Computed values

- monoclinic Sn2Ge2SeSTe2 (#6), -1.5% biaxial strain in the (001) plane: rev-vdW-DF2 length of lattice vector a 4.720 Å, lattice parameter b 4.027 Å, cell length c 11.38 Å, calculated density 5.751 g cm⁻³, mean nearest-neighbour distance 2.677 Å, minimum distance from Sn to its nearest neighbors 2.670 Å
- SnTiF8, atomically thin sheet: DFT-PBE length of lattice vector a 5.725 Å, mean nearest-neighbour distance 1.891 Å, height difference Δz between the highest and lowest atoms 3.797 Å
- monoclinic CuYSe2 (#14), +1.5% biaxial strain in the (100) plane: DFT-PBEsol length of lattice vector a 6.366 Å, lattice parameter b 7.334 Å, cell length c 7.082 Å, calculated density 6.266 g cm⁻³, mean nearest-neighbour distance 2.522 Å, minimum distance from Se to its nearest neighbors 2.406 Å [observed: unstrained CuYSe2 (trigonal, P-3): density 5.57 g/cm³ (X-ray)]
- InGa2As2Sb (Imm2): DFT-PBEsol length of lattice vector a 4.189 Å, lattice parameter b 12.67 Å, cell length c 5.952 Å, calculated density 5.530 g cm⁻³, mean nearest-neighbour distance 2.518 Å
- Pb3ZrNb2O9 (P4mm), -0.8% uniaxial strain along [001]: DFT-PBEsol length of lattice vector a 4.088 Å, cell length c 12.20 Å, calculated density 8.496 g cm⁻³, mean nearest-neighbour distance 2.142 Å, minimum distance from O to its nearest neighbors 1.954 Å, longest O bond length in the first coordination shell 2.155 Å
- orthorhombic ferric niobate (#65), +2% biaxial strain in the (001) plane: DFT-PBEsol (remark: not the ground state) length of lattice vector a 6.659 Å, lattice parameter b 6.833 Å, cell length c 2.995 Å, calculated density 5.185 g cm⁻³, mean nearest-neighbour distance 1.995 Å, minimum distance from Nb to its nearest neighbors 1.990 Å
- monoclinic SnGe2Si3N8 (#6): DFT-PBEsol length of lattice vector a 7.930 Å, lattice parameter b 3.044 Å, cell length c 7.990 Å, calculated density 4.545 g cm⁻³, mean nearest-neighbour distance 1.776 Å, lattice angle β of the conventional cell 119.3 degrees
- CuSn3 (C2/m): DFT-PBEsol length of lattice vector a 6.796 Å, lattice parameter b 3.262 Å, cell length c 8.281 Å, calculated density 7.679 g cm⁻³, mean nearest-neighbour distance 2.780 Å, lattice angle β of the conventional cell 98.64 degrees
- rhombohedral AlGa2ScO6 (#146), -3% biaxial strain in the (0001) plane: DFT-PBE length of lattice vector a 4.920 Å, cell length c 14.02 Å, calculated density 5.210 g cm⁻³, mean nearest-neighbour distance 1.910 Å, minimum distance from Ga to its nearest neighbors 1.928 Å, longest Ga bond length in the first coordination shell 2.127 Å
- orthorhombic hafnium(IV) silicate (#65), +1.2% biaxial strain in the (001) plane: DFT-PBE length of lattice vector a 6.454 Å, lattice parameter b 6.658 Å, cell length c 2.958 Å, calculated density 7.069 g cm⁻³, mean nearest-neighbour distance 1.875 Å, minimum distance from Hf to its nearest neighbors 2.053 Å [observed: unstrained HfSiO4 (tetragonal, I41/amd): density 7 g/cm³ (298 K)]
- rock-salt VC (Fm-3m), at 15 GPa: DFT-PBEsol length of lattice vector a 4.059 Å, calculated density 6.254 g cm⁻³, mean nearest-neighbour distance 2.029 Å, minimum distance from C to its nearest neighbors 2.029 Å, longest C bond length in the first coordination shell 2.029 Å, volumetric change -4.114 % [observed: VC (NaCl type, Fm-3m) at ambient pressure: a = 4.15 Å; VC (face-centred cubic, Fm-3m) at ambient pressure: density 5.77 g/cm³]
- monoclinic MoWNb2O8 (#12): DFT-PBE length of lattice vector a 9.935 Å, lattice parameter b 5.650 Å, cell length c 4.972 Å, calculated density 7.064 g cm⁻³, mean nearest-neighbour distance 2.007 Å, lattice angle β of the conventional cell 90.34 degrees
- Ru2Cl5Br (Amm2), -3% biaxial strain in the (001) plane: PBE+D3(BJ) length of lattice vector a 5.485 Å, lattice parameter b 10.21 Å, cell length c 6.325 Å, calculated density 4.305 g cm⁻³, mean nearest-neighbour distance 2.363 Å, minimum distance from Br to its nearest neighbors 2.481 Å
- cubic LaCuK2Cl6 (#225), at 6 GPa: DFT-PBEsol length of lattice vector a 9.934 Å, calculated density 3.343 g cm⁻³, mean nearest-neighbour distance 2.599 Å, minimum distance from Cu to its nearest neighbors 2.333 Å, longest Cu bond length in the first coordination shell 2.333 Å, volumetric change -12.32 %
- monoclinic Rb2Cs2NCl (#6): DFT-PBEsol length of lattice vector a 8.005 Å, lattice parameter b 5.424 Å, cell length c 10.17 Å, calculated density 3.672 g cm⁻³, mean nearest-neighbour distance 2.901 Å, lattice angle β of the conventional cell 95.15 degrees
- tetragonal ordered InP0.2As0.8 (#119): DFT-r2SCAN length of lattice vector a 4.294 Å, cell length c 30.28 Å, calculated density 5.382 g cm⁻³, mean nearest-neighbour distance 2.622 Å
- γ-phosphorus(V) nitride (#44), at 2 GPa: DFT-PBEsol length of lattice vector a 2.613 Å, lattice parameter b 12.83 Å, cell length c 4.368 Å, calculated density 3.694 g cm⁻³, mean nearest-neighbour distance 1.664 Å, minimum distance from P to its nearest neighbors 1.581 Å [observed: P3N5 (Imm2): a = 2.613 Å (powder XRD, on the paper's own axes); P3N5 (γ, Imm2) at ambient pressure: density 3.65 g/cm³]
- WMoSe4 (Pmma), +2% biaxial strain in the (100) plane: PBE+D3(BJ) length of lattice vector a 12.66 Å, lattice parameter b 3.346 Å, cell length c 5.796 Å, calculated density 8.060 g cm⁻³, mean nearest-neighbour distance 2.543 Å, minimum distance from W to its nearest neighbors 2.541 Å
- ordered Mo0.25W0.75S2, atomically thin sheet: DFT-PBEsol length of lattice vector a 6.292 Å, mean nearest-neighbour distance 2.397 Å, height difference Δz between the highest and lowest atoms 3.131 Å
- cubic TiHfSn2O6 (#225): DFT-PBEsol length of lattice vector a 7.990 Å, calculated density 7.290 g cm⁻³, mean nearest-neighbour distance 2.132 Å
- Sn3Si4Ge7 (R3m), +1.6% biaxial strain in the (0001) plane: DFT-PBE length of lattice vector a 4.211 Å, cell length c 70.78 Å, calculated density 4.478 g cm⁻³, mean nearest-neighbour distance 2.507 Å, minimum distance from Si to its nearest neighbors 2.419 Å, longest Si bond length in the first coordination shell 2.536 Å
- monoclinic PtSnS4 (#10): PBE+D3(BJ) length of lattice vector a 5.299 Å, lattice parameter b 3.628 Å, cell length c 6.251 Å, calculated density 6.108 g cm⁻³, mean nearest-neighbour distance 2.428 Å, lattice angle β of the conventional cell 90.77 degrees
- rhombohedral In2Sc2YN5 (#166), +0.8% biaxial strain in the (0001) plane: DFT-PBEsol length of lattice vector a 3.306 Å, cell length c 39.61 Å, calculated density 6.357 g cm⁻³, mean nearest-neighbour distance 2.302 Å, minimum distance from Y to its nearest neighbors 2.381 Å, longest Y bond length in the first coordination shell 2.381 Å
- MgZn7O8 (P3m1), -2% biaxial strain in the (0001) plane: DFT-PBEsol length of lattice vector a 3.179 Å, cell length c 21.24 Å, calculated density 5.448 g cm⁻³, mean nearest-neighbour distance 1.960 Å, minimum distance from Mg to its nearest neighbors 1.944 Å, longest Mg bond length in the first coordination shell 1.970 Å
- rhombohedral NbTaLi2O6 (#146): DFT-PBEsol length of lattice vector a 5.138 Å, cell length c 13.79 Å, calculated density 6.062 g cm⁻³, mean nearest-neighbour distance 1.932 Å, minimum distance from Ta to its nearest neighbors 1.908 Å, longest Ta bond length in the first coordination shell 2.080 Å
- high-pressure hexagonal dilithium carbonate: DFT-PBE length of lattice vector a 4.642 Å, cell length c 5.371 Å, calculated density 2.448 g cm⁻³, mean nearest-neighbour distance 1.587 Å [observed: Li2CO3 (C2/c): density 2.11 g/cm³ (273 K)]
- Ce2TeS (P4/mmm): DFT-PBEsol length of lattice vector a 4.212 Å, cell length c 5.966 Å, calculated density 6.901 g cm⁻³, mean nearest-neighbour distance 2.979 Å, minimum distance from S to its nearest neighbors 2.979 Å, longest S bond length in the first coordination shell 2.983 Å
- YTaO4 (P-4m2), at 16 GPa: DFT-PBE length of lattice vector a 3.514 Å, cell length c 5.223 Å, calculated density 8.596 g cm⁻³, mean nearest-neighbour distance 2.092 Å, minimum distance from Ta to its nearest neighbors 2.022 Å, longest Ta bond length in the first coordination shell 2.022 Å [observed: YTaO4 (phase not stated) at ambient pressure: density 7.5 g/cm³ (Nb-activated phosphor)]
- HfV3Si4 (Pmm2), -1% biaxial strain in the (100) plane: DFT-PBE length of lattice vector a 3.210 Å, lattice parameter b 7.792 Å, cell length c 4.599 Å, calculated density 6.405 g cm⁻³, mean nearest-neighbour distance 2.546 Å, minimum distance from V to its nearest neighbors 2.498 Å
- In3Cu5O4 (Cm), at 6 GPa: DFT-r2SCAN length of lattice vector a 5.776 Å, lattice parameter b 6.009 Å, cell length c 10.21 Å, calculated density 6.806 g cm⁻³, mean nearest-neighbour distance 1.900 Å, minimum distance from Cu to its nearest neighbors 1.780 Å
- HfTiSi2 (Pmn21): DFT-PBEsol length of lattice vector a 3.687 Å, lattice parameter b 6.641 Å, cell length c 5.098 Å, calculated density 7.516 g cm⁻³, mean nearest-neighbour distance 2.513 Å, minimum distance from Hf to its nearest neighbors 2.655 Å
- trigonal V2Nb3Ta3N8 (#156): DFT-r2SCAN length of lattice vector a 2.906 Å, cell length c 22.58 Å, calculated density 10.41 g cm⁻³, mean nearest-neighbour distance 2.180 Å, minimum distance from Nb to its nearest neighbors 2.213 Å, longest Nb bond length in the first coordination shell 2.224 Å